Relaxed structures from a DFT study of interstitial W in MoTe2 (P63/mmc)

They can include metastable forms and reference structures, such as a clean host or a free molecule. Learned potentials proposed many of the starting structures, and made any amorphous part.

A periodic cell (Mo18Te36W, charge -1, net moment 1 μB), relaxed in HSE06 with forces of up to 0.15 eV/Å left:
55
Lattice="10.6266 0 0 5.3133 9.2029 0 0 0 14.1809" pbc="T T T"
Te 1.776 1.047 1.766
Te 5.304 1.048 1.766
Te 8.853 1.056 1.773
Te 3.541 4.129 1.758
Te 7.076 4.115 1.763
Te 10.635 4.116 1.764
Te 5.314 7.189 1.762
Te 8.853 7.174 1.763
Te 12.392 7.191 1.762
Mo 3.536 2.079 3.536
Mo 7.071 2.071 3.536
Mo 10.631 2.069 3.535
Mo 5.308 5.142 3.535
Mo 8.852 5.126 3.535
Mo 12.396 5.145 3.535
Mo 7.082 8.2 3.537
Mo 10.617 8.201 3.536
Mo 14.163 8.204 3.535
Te 1.776 1.047 5.306
Te 5.304 1.048 5.306
Te 8.855 1.056 5.299
Te 3.542 4.13 5.312
Te 7.076 4.116 5.308
Te 10.635 4.116 5.306
Te 5.313 7.188 5.309
Te 8.854 7.173 5.309
Te 12.393 7.19 5.309
Te 10.621 1.974 8.739
Te 14.136 8.357 8.673
Te 7.018 1.952 8.768
Te 3.492 2.147 8.764
Te 8.834 4.903 8.794
Te 7.095 8.326 8.852
Te 10.504 8.324 8.871
Te 5.33 5.279 8.978
Te 12.321 5.287 8.987
Mo 8.847 1.073 10.627
Mo 1.78 1.207 10.626
Mo 5.183 1.195 10.626
Mo 7.084 3.784 10.625
Mo 10.561 3.779 10.626
Mo 3.514 4.022 10.625
W 7.413 6.344 10.627
Mo 10.256 6.343 10.628
Mo 5.101 7.61 10.628
Mo 12.53 7.643 10.627
Te 5.329 5.278 12.274
Te 12.324 5.287 12.268
Te 7.097 8.327 12.4
Te 10.505 8.325 12.383
Te 7.018 1.952 12.483
Te 10.622 1.974 12.514
Te 3.493 2.148 12.487
Te 8.833 4.903 12.46
Te 14.136 8.358 12.581

A periodic cell (Mo18Te36W, charge +2), relaxed in DD-RSH-CAM:
55
Lattice="10.6266 0 0 5.3133 9.2029 0 0 0 14.1809" pbc="T T T"
Te 10.619 4.229 1.602
Te 8.963 7.09 1.596
Te 12.304 7.104 1.575
Te 7.097 4.106 1.717
Te 5.326 7.099 1.749
Te 5.318 1.003 1.773
Te 1.813 1.056 1.757
Te 8.81 1.07 1.75
Te 3.526 4.112 1.764
Mo 3.575 2.073 3.526
Mo 7.045 2.098 3.525
Mo 10.623 2.465 3.527
Mo 5.331 5.056 3.527
Mo 8.865 5.126 3.527
Mo 12.341 5.17 3.528
Mo 7.448 7.969 3.525
Mo 13.792 7.96 3.527
Mo 10.643 8.09 3.525
W 15.927 9.193 3.525
Te 5.319 1.002 5.277
Te 1.813 1.055 5.294
Te 8.81 1.07 5.3
Te 3.526 4.11 5.291
Te 7.098 4.103 5.335
Te 5.326 7.1 5.305
Te 10.619 4.228 5.451
Te 8.962 7.089 5.456
Te 12.304 7.104 5.477
Te 3.542 2.044 8.847
Te 7.081 2.044 8.849
Te 5.311 5.109 8.847
Te 10.625 2.043 8.853
Te 8.85 5.11 8.857
Te 12.4 5.11 8.856
Te 7.082 8.181 8.851
Te 10.626 8.185 8.857
Te 14.169 8.182 8.854
Mo 1.777 1.028 10.624
Mo 5.316 1.032 10.624
Mo 8.857 1.03 10.626
Mo 3.55 4.09 10.623
Mo 7.082 4.09 10.623
Mo 10.631 4.092 10.624
Mo 5.319 7.159 10.621
Mo 8.857 7.164 10.623
Mo 12.404 7.163 10.623
Te 3.542 2.045 12.4
Te 7.08 2.045 12.401
Te 10.626 2.043 12.397
Te 5.311 5.11 12.398
Te 8.85 5.109 12.389
Te 12.401 5.109 12.39
Te 7.082 8.18 12.394
Te 10.626 8.184 12.391
Te 14.171 8.18 12.393

A periodic cell (Mo18Te36W, charge +1, net moment 1 μB), relaxed in DD-RSH-CAM:
55
Lattice="10.6266 0 0 5.3133 9.2029 0 0 0 14.1809" pbc="T T T"
Te 1.779 1.051 1.763
Te 5.303 1.051 1.764
Te 8.854 1.052 1.774
Te 3.542 4.131 1.756
Te 7.077 4.114 1.763
Te 10.635 4.115 1.763
Te 5.318 7.188 1.761
Te 8.854 7.176 1.764
Te 12.392 7.189 1.761
Mo 3.536 2.082 3.535
Mo 7.069 2.068 3.535
Mo 10.631 2.068 3.534
Mo 5.308 5.141 3.534
Mo 8.851 5.125 3.534
Mo 12.395 5.142 3.534
Mo 7.082 8.203 3.536
Mo 10.617 8.202 3.536
Mo 14.164 8.198 3.535
Te 1.779 1.052 5.307
Te 5.303 1.051 5.307
Te 8.855 1.051 5.296
Te 3.542 4.131 5.313
Te 7.077 4.114 5.306
Te 10.634 4.115 5.305
Te 5.317 7.187 5.308
Te 8.855 7.175 5.307
Te 12.393 7.188 5.308
Te 7.059 1.956 8.733
Te 10.589 1.982 8.706
Te 14.133 8.319 8.655
Te 3.505 2.182 8.816
Te 8.825 4.94 8.763
Te 7.077 8.347 8.85
Te 10.538 8.336 8.861
Te 5.355 5.237 8.951
Te 12.272 5.244 8.961
Mo 8.852 1.034 10.627
Mo 1.726 1.246 10.626
Mo 5.269 1.214 10.626
Mo 7.13 3.779 10.627
Mo 10.505 3.781 10.627
Mo 3.504 4.161 10.626
W 7.39 6.362 10.627
Mo 10.249 6.366 10.629
Mo 5.074 7.53 10.628
Mo 12.548 7.551 10.629
Te 5.355 5.236 12.303
Te 12.273 5.244 12.297
Te 3.506 2.181 12.435
Te 7.08 8.348 12.402
Te 10.539 8.337 12.393
Te 7.059 1.955 12.52
Te 10.59 1.98 12.548
Te 8.824 4.939 12.493
Te 14.134 8.319 12.601

A periodic cell (Mo18Te36W, net moment 2 μB), relaxed in DD-RSH-CAM:
55
Lattice="10.6266 0 0 5.3133 9.2029 0 0 0 14.1809" pbc="T T T"
Te 1.779 1.051 1.761
Te 5.303 1.052 1.763
Te 8.854 1.052 1.77
Te 3.542 4.131 1.753
Te 7.076 4.113 1.762
Te 10.634 4.114 1.762
Te 5.317 7.188 1.759
Te 8.854 7.175 1.762
Te 12.392 7.19 1.759
Mo 3.535 2.083 3.535
Mo 7.07 2.067 3.535
Mo 10.631 2.067 3.534
Mo 5.307 5.141 3.534
Mo 8.85 5.124 3.534
Mo 12.396 5.142 3.533
Mo 7.082 8.204 3.535
Mo 10.617 8.201 3.534
Mo 14.164 8.2 3.534
Te 1.779 1.051 5.309
Te 5.303 1.05 5.308
Te 8.855 1.051 5.299
Te 3.541 4.132 5.314
Te 7.076 4.113 5.307
Te 10.635 4.115 5.306
Te 5.317 7.187 5.308
Te 8.854 7.175 5.308
Te 12.393 7.188 5.308
Te 7.054 1.951 8.748
Te 10.595 1.988 8.72
Te 14.14 8.318 8.665
Te 3.51 2.179 8.817
Te 8.812 4.922 8.751
Te 7.085 8.343 8.846
Te 10.566 8.334 8.821
Te 5.346 5.229 8.953
Te 12.26 5.266 8.985
Mo 8.857 1.03 10.626
Mo 1.738 1.237 10.627
Mo 5.265 1.192 10.627
Mo 7.118 3.786 10.626
Mo 10.515 3.801 10.628
Mo 3.5 4.16 10.627
W 7.405 6.364 10.629
Mo 10.18 6.416 10.631
Mo 5.093 7.524 10.629
Mo 12.557 7.537 10.629
Te 5.345 5.228 12.303
Te 12.26 5.265 12.273
Te 3.51 2.18 12.435
Te 7.089 8.344 12.408
Te 10.566 8.335 12.435
Te 7.055 1.951 12.505
Te 10.596 1.987 12.534
Te 8.812 4.92 12.506
Te 14.141 8.318 12.591

A periodic cell (Mo18Te36W, charge -1, net moment 1 μB), relaxed in DD-RSH-CAM with forces of up to 0.12 eV/Å left:
55
Lattice="10.6266 0 0 5.3133 9.2029 0 0 0 14.1809" pbc="T T T"
Te 1.778 1.051 1.759
Te 5.302 1.051 1.763
Te 8.853 1.051 1.768
Te 3.541 4.134 1.753
Te 7.076 4.112 1.763
Te 10.634 4.113 1.763
Te 5.318 7.19 1.757
Te 8.853 7.175 1.758
Te 12.39 7.191 1.757
Mo 3.534 2.085 3.536
Mo 7.07 2.066 3.536
Mo 10.63 2.065 3.536
Mo 5.307 5.142 3.535
Mo 8.85 5.127 3.535
Mo 12.396 5.144 3.534
Mo 7.084 8.204 3.535
Mo 10.614 8.201 3.535
Mo 14.163 8.2 3.535
Te 1.779 1.051 5.312
Te 5.302 1.05 5.31
Te 8.855 1.05 5.303
Te 3.541 4.135 5.316
Te 7.076 4.113 5.309
Te 10.634 4.115 5.307
Te 5.318 7.189 5.311
Te 8.853 7.176 5.312
Te 12.391 7.189 5.312
Te 10.596 1.968 8.725
Te 8.818 4.925 8.744
Te 14.142 8.315 8.669
Te 7.04 1.941 8.755
Te 3.503 2.216 8.8
Te 10.529 8.329 8.863
Te 7.099 8.357 8.872
Te 5.369 5.24 8.954
Te 12.25 5.271 8.985
Mo 8.841 1.024 10.626
Mo 5.221 1.225 10.626
Mo 1.775 1.266 10.628
Mo 7.131 3.778 10.624
Mo 10.5 3.766 10.629
Mo 3.508 4.174 10.624
W 7.432 6.342 10.629
Mo 10.206 6.342 10.632
Mo 5.102 7.521 10.628
Mo 12.563 7.536 10.627
Te 5.367 5.24 12.297
Te 12.25 5.268 12.267
Te 10.528 8.331 12.391
Te 7.103 8.358 12.384
Te 7.043 1.942 12.494
Te 10.597 1.965 12.528
Te 3.506 2.219 12.451
Te 8.82 4.921 12.513
Te 14.144 8.315 12.585

A periodic cell (Mo18Te36W, charge -1, net moment 1 μB), relaxed in DD-RSH-CAM with forces of up to 0.14 eV/Å left:
55
Lattice="10.6266 0 0 5.3133 9.2029 0 0 0 14.1809" pbc="T T T"
Te 1.777 1.047 1.76
Te 5.302 1.05 1.762
Te 8.853 1.053 1.769
Te 3.541 4.131 1.753
Te 7.077 4.115 1.759
Te 10.635 4.114 1.761
Te 5.317 7.189 1.757
Te 8.855 7.176 1.76
Te 12.391 7.191 1.758
Mo 3.534 2.082 3.536
Mo 7.07 2.069 3.536
Mo 10.631 2.066 3.535
Mo 5.309 5.143 3.534
Mo 8.852 5.126 3.534
Mo 12.395 5.145 3.535
Mo 7.083 8.201 3.537
Mo 10.617 8.202 3.536
Mo 14.164 8.201 3.535
Te 1.778 1.048 5.311
Te 5.303 1.05 5.311
Te 8.854 1.053 5.302
Te 3.542 4.132 5.316
Te 7.077 4.116 5.311
Te 10.634 4.115 5.308
Te 5.315 7.188 5.312
Te 8.856 7.174 5.312
Te 12.393 7.191 5.313
Te 7.034 1.97 8.735
Te 10.604 1.97 8.733
Te 14.131 8.348 8.666
Te 3.486 2.137 8.781
Te 8.835 4.922 8.779
Te 7.1 8.323 8.837
Te 10.518 8.33 8.873
Te 5.332 5.271 8.979
Te 12.305 5.275 8.977
Mo 8.821 1.069 10.627
Mo 1.733 1.183 10.627
Mo 5.25 1.209 10.625
Mo 7.109 3.784 10.625
Mo 10.543 3.785 10.626
Mo 3.504 4.036 10.624
W 7.407 6.347 10.627
Mo 10.258 6.343 10.629
Mo 5.108 7.618 10.628
Mo 12.54 7.623 10.628
Te 5.329 5.269 12.272
Te 12.308 5.275 12.279
Te 7.103 8.325 12.416
Te 10.518 8.332 12.381
Te 7.033 1.971 12.517
Te 10.604 1.97 12.52
Te 3.488 2.139 12.47
Te 8.834 4.922 12.475
Te 14.132 8.351 12.588

A periodic cell (Mo18Te36W, charge +4), relaxed in DD-RSH-CAM with forces of up to 0.13 eV/Å left:
55
Lattice="10.6266 0 0 5.3133 9.2029 0 0 0 14.1809" pbc="T T T"
W 15.914 9.191 0.026
Te 7.094 4.098 1.741
Te 1.732 1.007 1.824
Te 5.298 1.014 1.761
Te 8.887 1.066 1.813
Te 3.525 4.09 1.755
Te 10.633 4.113 1.778
Te 5.364 7.169 1.817
Te 8.877 7.158 1.781
Te 12.387 7.156 1.773
Mo 3.534 2.047 3.526
Mo 7.055 2.053 3.522
Mo 5.304 5.083 3.52
Mo 14.14 8.166 3.545
Mo 10.625 2.103 3.595
Mo 8.848 5.108 3.554
Mo 12.404 5.111 3.558
Mo 7.13 8.157 3.592
Mo 10.63 8.191 3.563
Te 1.783 1.035 5.347
Te 5.307 1.048 5.325
Te 8.833 1.033 5.322
Te 3.553 4.084 5.324
Te 7.07 4.083 5.317
Te 5.309 7.136 5.32
Te 12.411 7.169 5.349
Te 10.631 4.127 5.362
Te 8.883 7.15 5.363
Te 3.53 2.035 8.829
Te 7.058 2.06 8.808
Te 10.628 2.068 8.849
Te 5.316 5.071 8.805
Te 7.105 8.165 8.847
Te 14.154 8.167 8.827
Te 8.881 5.125 8.861
Te 12.382 5.116 8.852
Te 10.625 8.154 8.852
Mo 1.792 1.03 10.614
Mo 5.313 1.019 10.608
Mo 8.809 1.05 10.577
Mo 3.544 4.093 10.611
Mo 7.104 4.103 10.621
Mo 5.315 7.095 10.575
Mo 12.4 7.153 10.643
Mo 10.638 4.111 10.663
Mo 8.877 7.157 10.66
Te 14.215 8.202 12.344
Te 3.546 2.043 12.387
Te 7.067 2.049 12.394
Te 10.585 2.007 12.367
Te 5.312 5.092 12.398
Te 8.851 5.109 12.44
Te 12.421 5.113 12.417
Te 7.027 8.153 12.371
Te 10.644 8.194 12.411

A periodic cell (Mo18Te36W, charge +4, net moment 4 μB), relaxed in DD-RSH-CAM:
55
Lattice="10.6266 0 0 5.3133 9.2029 0 0 0 14.1809" pbc="T T T"
Te 5.315 1.025 1.828
Te 3.54 4.099 1.826
Te 7.097 4.101 1.809
Te 10.629 4.102 1.849
Te 1.747 1.011 1.9
Te 8.879 1.008 1.893
Te 5.309 7.191 1.895
Te 8.863 7.161 1.85
Te 12.392 7.16 1.853
Mo 3.553 2.056 3.6
Mo 7.07 2.064 3.597
Mo 5.319 5.094 3.597
Mo 8.845 5.108 3.625
Mo 12.4 5.111 3.629
Mo 10.625 8.188 3.631
Mo 10.621 2.072 3.659
Mo 7.102 8.164 3.66
Mo 14.141 8.166 3.663
Te 1.793 1.039 5.4
Te 5.32 1.048 5.382
Te 8.837 1.042 5.402
Te 3.561 4.091 5.382
Te 7.078 4.09 5.386
Te 10.629 4.113 5.409
Te 5.316 7.138 5.404
Te 8.874 7.153 5.411
Te 12.382 7.154 5.417
Te 3.556 2.049 8.759
Te 7.065 2.049 8.763
Te 10.623 2.065 8.77
Te 5.309 5.089 8.765
Te 8.861 5.113 8.79
Te 12.379 5.112 8.791
Te 7.103 8.161 8.771
Te 10.62 8.155 8.791
Te 14.148 8.165 8.775
Mo 1.798 1.037 10.511
Mo 5.315 1.013 10.544
Mo 8.836 1.041 10.514
Mo 3.538 4.093 10.545
Mo 7.092 4.093 10.55
Mo 5.32 7.129 10.515
Mo 10.622 4.109 10.577
Mo 8.87 7.141 10.577
Mo 12.386 7.146 10.573
Te 3.545 2.042 12.321
Te 7.075 2.042 12.325
Te 10.629 2.014 12.28
Te 5.31 5.1 12.326
Te 12.4 5.106 12.349
Te 7.062 8.194 12.282
Te 10.627 8.178 12.347
Te 14.192 8.192 12.273
Te 8.842 5.101 12.364
W 0 0 14.175

A periodic cell (Mo18Te36W, charge +3, net moment 3 μB), relaxed in DD-RSH-CAM:
55
Lattice="10.6266 0 0 5.3133 9.2029 0 0 0 14.1809" pbc="T T T"
Te 5.314 1.025 1.784
Te 3.539 4.098 1.781
Te 7.095 4.1 1.766
Te 10.63 4.102 1.803
Te 8.863 7.162 1.804
Te 12.398 7.163 1.806
Te 1.754 1.016 1.864
Te 8.872 1.017 1.857
Te 5.313 7.181 1.86
Mo 7.066 2.065 3.55
Mo 5.317 5.089 3.55
Mo 3.556 2.058 3.553
Mo 10.62 2.075 3.612
Mo 8.846 5.109 3.572
Mo 12.401 5.112 3.575
Mo 7.105 8.162 3.613
Mo 10.625 8.188 3.577
Mo 14.141 8.167 3.615
Te 5.318 1.044 5.342
Te 3.556 4.092 5.343
Te 7.078 4.09 5.345
Te 1.792 1.039 5.361
Te 8.834 1.042 5.363
Te 10.629 4.117 5.367
Te 5.315 7.135 5.364
Te 8.877 7.151 5.37
Te 12.381 7.152 5.374
Te 3.559 2.05 8.801
Te 7.062 2.052 8.805
Te 10.625 2.068 8.81
Te 5.311 5.086 8.807
Te 8.861 5.113 8.83
Te 12.383 5.111 8.831
Te 7.106 8.161 8.811
Te 10.621 8.159 8.832
Te 14.147 8.164 8.814
Mo 1.798 1.036 10.559
Mo 5.314 1.015 10.598
Mo 8.834 1.041 10.561
Mo 3.539 4.091 10.599
Mo 7.093 4.094 10.603
Mo 10.622 4.114 10.624
Mo 5.319 7.127 10.563
Mo 8.874 7.138 10.624
Mo 12.383 7.144 10.621
Te 10.626 2.022 12.315
Te 7.067 8.186 12.318
Te 14.186 8.188 12.309
Te 3.542 2.04 12.367
Te 7.076 2.041 12.37
Te 5.31 5.101 12.371
Te 8.844 5.103 12.408
Te 12.4 5.105 12.393
Te 10.625 8.178 12.39
W 0 0 14.178

A periodic cell (Mo18Te36W, net moment 4 μB), relaxed in DD-RSH-CAM:
55
Lattice="10.6266 0 0 5.3133 9.2029 0 0 0 14.1809" pbc="T T T"
Te 1.778 1.05 1.762
Te 5.305 1.052 1.764
Te 8.854 1.054 1.771
Te 3.543 4.125 1.751
Te 7.077 4.115 1.763
Te 10.636 4.117 1.764
Te 5.314 7.186 1.761
Te 8.853 7.176 1.763
Te 12.393 7.188 1.761
Mo 3.536 2.08 3.535
Mo 7.071 2.069 3.535
Mo 10.631 2.068 3.535
Mo 5.305 5.137 3.535
Mo 8.851 5.126 3.535
Mo 12.4 5.139 3.534
Mo 7.08 8.202 3.536
Mo 10.618 8.202 3.535
Mo 14.163 8.2 3.535
Te 1.778 1.05 5.309
Te 5.306 1.051 5.308
Te 8.855 1.052 5.3
Te 3.542 4.126 5.318
Te 7.076 4.115 5.308
Te 10.636 4.117 5.305
Te 5.314 7.185 5.308
Te 8.854 7.177 5.308
Te 12.394 7.187 5.309
Te 7.09 1.986 8.723
Te 10.57 2.029 8.69
Te 8.82 4.953 8.749
Te 14.134 8.329 8.665
Te 7.037 8.323 8.807
Te 10.6 8.333 8.789
Te 3.497 2.085 8.877
Te 5.331 5.218 8.946
Te 12.292 5.264 8.973
Mo 8.869 1.047 10.626
Mo 1.567 1.176 10.626
Mo 5.403 1.153 10.626
Mo 7.123 3.819 10.626
Mo 10.541 3.843 10.626
Mo 3.506 4.149 10.626
W 7.394 6.394 10.629
Mo 10.186 6.447 10.63
Mo 5.083 7.509 10.63
Mo 12.556 7.542 10.627
Te 5.328 5.216 12.309
Te 12.291 5.264 12.282
Te 3.498 2.084 12.373
Te 7.038 8.325 12.449
Te 7.09 1.987 12.529
Te 8.82 4.95 12.507
Te 10.597 8.336 12.466
Te 10.57 2.029 12.562
Te 14.132 8.331 12.59

A periodic cell (Mo18Te36W), relaxed in DD-RSH-CAM with forces of up to 0.10 eV/Å left:
55
Lattice="10.6266 0 0 5.3133 9.2029 0 0 0 14.1809" pbc="T T T"
Te 1.778 1.051 1.762
Te 5.303 1.05 1.763
Te 8.853 1.051 1.773
Te 3.542 4.132 1.756
Te 7.078 4.114 1.763
Te 10.634 4.115 1.764
Te 5.317 7.189 1.758
Te 8.853 7.178 1.761
Te 12.39 7.191 1.758
Mo 3.536 2.083 3.536
Mo 7.07 2.067 3.536
Mo 10.631 2.067 3.535
Mo 5.31 5.143 3.535
Mo 8.851 5.128 3.535
Mo 12.394 5.145 3.535
Mo 7.082 8.204 3.536
Mo 10.616 8.203 3.536
Mo 14.164 8.198 3.534
Te 8.855 1.05 5.298
Te 1.778 1.051 5.31
Te 5.303 1.05 5.31
Te 3.542 4.133 5.314
Te 7.078 4.114 5.308
Te 10.633 4.116 5.307
Te 5.316 7.188 5.311
Te 8.854 7.177 5.311
Te 12.391 7.189 5.311
Te 10.597 1.969 8.721
Te 14.138 8.309 8.667
Te 7.053 1.942 8.75
Te 3.505 2.221 8.801
Te 8.828 4.949 8.753
Te 5.381 5.234 8.944
Te 10.509 8.339 8.889
Te 7.075 8.355 8.882
Te 12.265 5.247 8.964
Mo 8.852 1.029 10.628
Mo 5.215 1.239 10.625
Mo 1.774 1.281 10.626
Mo 7.146 3.768 10.625
Mo 10.485 3.77 10.627
Mo 3.519 4.176 10.625
W 7.411 6.327 10.627
Mo 10.247 6.334 10.629
Mo 5.072 7.489 10.628
Mo 12.54 7.546 10.628
Te 5.38 5.233 12.307
Te 12.268 5.248 12.291
Te 3.506 2.222 12.449
Te 10.508 8.34 12.365
Te 7.08 8.355 12.37
Te 7.052 1.942 12.501
Te 10.599 1.968 12.532
Te 8.827 4.949 12.502
Te 14.139 8.309 12.588

A periodic cell (Mo18Te36W, charge -2), relaxed in DD-RSH-CAM with forces of up to 0.16 eV/Å left:
55
Lattice="10.6266 0 0 5.3133 9.2029 0 0 0 14.1809" pbc="T T T"
Te 3.541 4.128 1.744
Te 8.849 1.05 1.77
Te 1.777 1.053 1.756
Te 5.301 1.054 1.761
Te 7.076 4.115 1.755
Te 10.636 4.112 1.76
Te 5.317 7.185 1.76
Te 8.857 7.18 1.757
Te 12.39 7.186 1.753
Mo 3.529 2.086 3.537
Mo 7.07 2.077 3.536
Mo 10.631 2.062 3.537
Mo 5.311 5.137 3.536
Mo 8.847 5.131 3.536
Mo 12.397 5.142 3.534
Mo 7.088 8.206 3.535
Mo 10.622 8.202 3.534
Mo 14.158 8.195 3.536
Te 8.851 1.047 5.305
Te 1.78 1.053 5.319
Te 5.304 1.052 5.311
Te 3.54 4.132 5.326
Te 7.076 4.116 5.318
Te 10.633 4.114 5.304
Te 5.319 7.187 5.309
Te 8.859 7.18 5.316
Te 12.387 7.186 5.317
Te 7.042 1.951 8.725
Te 10.593 1.983 8.71
Te 14.133 8.308 8.668
Te 3.481 2.201 8.821
Te 8.829 4.932 8.783
Te 12.272 5.253 8.945
Te 10.543 8.347 8.895
Te 7.073 8.351 8.894
Te 5.376 5.236 8.953
Mo 8.852 1.031 10.62
Mo 5.279 1.237 10.624
Mo 1.686 1.251 10.629
Mo 7.126 3.78 10.622
Mo 10.509 3.779 10.63
Mo 3.5 4.181 10.62
W 7.425 6.344 10.634
Mo 10.262 6.344 10.632
Mo 5.073 7.494 10.627
Mo 12.562 7.536 10.626
Te 5.372 5.234 12.299
Te 12.267 5.232 12.307
Te 3.487 2.205 12.424
Te 7.077 8.357 12.368
Te 10.549 8.352 12.361
Te 7.049 1.953 12.518
Te 10.589 1.981 12.542
Te 8.833 4.93 12.478
Te 14.138 8.315 12.584

A periodic cell (Mo18Te36W, charge -2, net moment 2 μB), relaxed in DD-RSH-CAM with forces of up to 0.11 eV/Å left:
55
Lattice="10.6266 0 0 5.3133 9.2029 0 0 0 14.1809" pbc="T T T"
Te 3.583 4.107 1.691
Te 7.047 4.092 1.723
Te 1.783 1.056 1.77
Te 5.298 1.065 1.754
Te 8.853 1.058 1.774
Te 10.64 4.155 1.811
Te 5.311 7.179 1.77
Te 8.846 7.18 1.765
Te 12.383 7.181 1.783
Mo 3.55 2.111 3.536
Mo 7.06 2.075 3.536
Mo 10.634 2.057 3.535
Mo 5.3 5.104 3.534
Mo 8.731 5.11 3.534
Mo 12.547 5.088 3.535
Mo 7.074 8.204 3.536
Mo 14.17 8.209 3.534
Mo 10.596 8.26 3.537
Te 1.784 1.057 5.301
Te 5.299 1.066 5.319
Te 8.855 1.058 5.297
Te 7.048 4.093 5.347
Te 10.639 4.155 5.259
Te 5.31 7.178 5.298
Te 8.846 7.178 5.306
Te 12.385 7.18 5.288
Te 3.584 4.107 5.379
Te 7.039 1.979 8.729
Te 10.594 1.978 8.728
Te 14.129 8.349 8.665
Te 3.493 2.117 8.788
Te 8.834 4.925 8.78
Te 7.099 8.325 8.832
Te 10.528 8.327 8.866
Te 5.319 5.275 8.981
Te 12.309 5.272 8.977
Mo 8.813 1.071 10.627
Mo 1.718 1.181 10.627
Mo 5.278 1.202 10.627
Mo 7.102 3.787 10.626
Mo 10.546 3.788 10.626
Mo 3.501 4.028 10.625
Mo 10.257 6.349 10.629
W 7.405 6.352 10.626
Mo 5.108 7.623 10.628
Mo 12.546 7.619 10.629
Te 5.318 5.275 12.272
Te 12.312 5.274 12.278
Te 7.104 8.325 12.419
Te 10.527 8.328 12.39
Te 7.039 1.979 12.524
Te 10.595 1.979 12.525
Te 3.494 2.119 12.463
Te 8.832 4.924 12.473
Te 14.132 8.351 12.591

A periodic cell (Mo18Te36W, charge -1, net moment 3 μB), relaxed in DD-RSH-CAM with forces of up to 0.10 eV/Å left:
55
Lattice="10.6266 0 0 5.3133 9.2029 0 0 0 14.1809" pbc="T T T"
Te 1.777 1.048 1.762
Te 5.304 1.05 1.764
Te 8.854 1.056 1.769
Te 3.542 4.13 1.751
Te 7.075 4.114 1.76
Te 10.637 4.116 1.761
Te 5.317 7.188 1.759
Te 8.853 7.172 1.761
Te 12.393 7.191 1.758
Mo 3.535 2.082 3.536
Mo 7.07 2.07 3.536
Mo 10.631 2.069 3.536
Mo 5.306 5.14 3.535
Mo 8.85 5.123 3.535
Mo 12.399 5.143 3.534
Mo 7.083 8.201 3.537
Mo 10.616 8.199 3.536
Mo 14.164 8.204 3.535
Te 1.778 1.049 5.311
Te 5.304 1.049 5.309
Te 8.856 1.055 5.302
Te 3.542 4.131 5.319
Te 7.075 4.115 5.312
Te 10.637 4.117 5.31
Te 5.316 7.187 5.311
Te 8.854 7.172 5.311
Te 12.394 7.189 5.311
Te 10.62 2.01 8.709
Te 14.142 8.356 8.664
Te 7.029 1.95 8.763
Te 3.498 2.106 8.76
Te 8.812 4.903 8.778
Te 7.096 8.321 8.828
Te 10.544 8.317 8.812
Te 5.296 5.258 8.977
Te 12.316 5.31 9.012
Mo 8.889 1.079 10.625
Mo 1.733 1.195 10.627
Mo 5.225 1.155 10.626
Mo 7.071 3.792 10.625
Mo 10.573 3.803 10.627
Mo 3.506 3.986 10.625
W 7.396 6.363 10.627
Mo 10.204 6.402 10.629
Mo 5.109 7.616 10.628
Mo 12.544 7.655 10.628
Te 12.318 5.309 12.243
Te 5.295 5.256 12.276
Te 7.099 8.323 12.424
Te 10.545 8.319 12.441
Te 7.03 1.95 12.487
Te 10.62 2.008 12.543
Te 3.498 2.106 12.49
Te 8.811 4.902 12.476
Te 14.143 8.357 12.59

A periodic cell (Mo18Te36W, charge -1, net moment 1 μB), relaxed in DD-RSH-CAM with forces of up to 0.11 eV/Å left:
55
Lattice="10.6266 0 0 5.3133 9.2029 0 0 0 14.1809" pbc="T T T"
Te 1.777 1.047 1.762
Te 5.304 1.048 1.763
Te 8.853 1.056 1.77
Te 3.542 4.129 1.753
Te 7.076 4.115 1.759
Te 10.636 4.116 1.76
Te 5.315 7.189 1.758
Te 8.853 7.174 1.76
Te 12.392 7.192 1.757
Mo 3.536 2.08 3.536
Mo 7.07 2.071 3.536
Mo 10.631 2.07 3.535
Mo 5.308 5.142 3.534
Mo 8.852 5.125 3.535
Mo 12.397 5.145 3.535
Mo 7.081 8.2 3.537
Mo 10.617 8.2 3.536
Mo 14.163 8.204 3.535
Te 1.776 1.048 5.31
Te 5.304 1.048 5.31
Te 8.855 1.056 5.302
Te 3.542 4.13 5.317
Te 7.076 4.116 5.311
Te 10.636 4.117 5.309
Te 5.313 7.188 5.313
Te 8.854 7.173 5.312
Te 12.393 7.19 5.313
Te 10.614 1.983 8.724
Te 14.135 8.353 8.667
Te 7.026 1.953 8.76
Te 3.491 2.136 8.76
Te 8.834 4.907 8.787
Te 7.093 8.327 8.842
Te 10.502 8.324 8.862
Te 5.326 5.276 8.974
Te 12.326 5.287 8.986
Mo 8.854 1.073 10.627
Mo 1.754 1.207 10.626
Mo 5.202 1.192 10.626
Mo 7.087 3.787 10.625
Mo 10.557 3.783 10.626
Mo 3.516 4.015 10.625
W 7.411 6.347 10.627
Mo 10.259 6.346 10.629
Mo 5.101 7.608 10.628
Mo 12.528 7.647 10.627
Te 5.325 5.275 12.278
Te 12.329 5.287 12.269
Te 7.096 8.328 12.41
Te 10.502 8.325 12.392
Te 7.026 1.953 12.491
Te 10.615 1.982 12.528
Te 3.492 2.138 12.49
Te 8.833 4.907 12.467
Te 14.136 8.354 12.587
